Calculated properties

FeIn₂Si (iron indium silicide) in Cmcm, #63
functional: DFT (r2SCAN)
volume: 20.7 Å³/atom

ScMoF6 in Fm-3m
functional: DFT (r2SCAN)
energy of formation: -3.42 eV/atom

Cu₃NiO₅ (copper nickel oxide) in P1̄, #2
functional: r²SCAN+U
density: 6.01 g/cm³
energy above competing phases: 45 meV/atom

BeF₂ (beryllium fluoride) in C2/c, #15
functional: r²SCAN0
volume: 10.8 Å³/atom
experiment: BeF2 (P6222): volume 12.43 Å³/atom (diffraction)

ZnMo₂O₇ (zinc molybdenum oxide) in C2, #5
functional: DFT (r2SCAN)
bulk modulus: 62 GPa

ScAlZrSe₅ (scandium aluminum zirconium selenide) in Pm, #6
functional: r²SCAN+rVV10
net moment: 0.00 μB/atom

Mg-Fe-Al compound MgFeAl₂ in Cmcm, #63
functional: DFT (r2SCAN)
volume: 16.1 Å³/atom

Ru₂VO₆ (ruthenium vanadium oxide) in P2₁/c, #14
functional: r²SCAN+U
largest atomic moment: 0.89 μB
magnetisation: 0.00 T
lead of parallel spins over the best other order: -54 meV per magnetic atom

MgFe₇V₄O₁₆ (magnesium iron vanadium oxide) in P2/m, #10
functional: DFT (r2SCAN)
volume: 10.5 Å³/atom

ZrNbO₄ (zirconium niobium oxide) in P1̄, #2
functional: DFT (r2SCAN)
volume: 11.4 Å³/atom

TiW2Ni in P4/nmm, compare: mixture
functional: BEEF-vdW against the same mixture relaxed again
energy in BEEF-vdW above the mixture of its competing phases: 29 meV per atom

Ba₂Sb₂Te₅ in P2₁2₁2₁, #19, ISPIN = 1
functional: HSEsol
energy of formation: -0.96 eV/atom

Cr₇N (chromium nitride) in P4/nmm, #129
functional: DFT (r2SCAN)
density: 6.55 g/cm³
energy above competing phases: 9 meV/atom
cohesive energy: 3.86 eV/atom
states at Fermi level: 0.09 per eV per atom

Rh₅As₄P in Pmc2₁, #26
functional: r²SCAN+rVV10
volume: 15.1 Å³/atom

NiPtGeO₅ in P2₁/c, #14
functional: r²SCAN+U
energy of formation: -1.26 eV/atom

Zr₂GeO₆ in P2₁/c, #14
functional: DFT (r2SCAN)
energy of formation: -3.08 eV/atom

ZnCrO3 in P-1, u: 7.5, double counting: following, kelvin: 600
functional: PBEsol+DMFT at 600 K with U = 7.5 eV
magnetic ions' share of the states at the poorer edge of the gap by DMFT, taken as 0 if there is no gap or a wide band sets it: 0.00 %

NaMoGeP₃ in P3m1, #156
functional: r²SCAN+rVV10
density: 4.22 g/cm³
energy above competing phases: 99 meV/atom
cohesive energy: 4.01 eV/atom

LiAlTiSe₄ (lithium aluminum titanium selenide) in I4̄, #82
functional: HSEsol
volume: 25.1 Å³/atom

Ca₃ZnCoO₆ (calcium zinc cobalt oxide) in Cc, #9
functional: r²SCAN+U
shear modulus: 48 GPa
Young's modulus: 126 GPa

Tl₃CuTeSe in I2₁3, #199
functional: HSE06+D3
computed least direct gap: 0.25 eV
computed band gap with spin-orbit coupling: 0.00 eV
density: 7.50 g/cm³
energy above competing phases: 194 meV/atom

LaRhCuZn in P2/m
functional: r²SCAN+rVV10
density: 8.57 g/cm³
cohesive energy: 4.37 eV/atom
states at Fermi level: 0.57 per eV per atom

BaI2 in Fm-3m, (111) surface
functional: DFT (r2SCAN)
ionization energy: 6.51 eV

Ba₃Fe₂O₈ (barium iron oxide) in C2/m, #12
functional: DFT (r2SCAN)
volume: 15.5 Å³/atom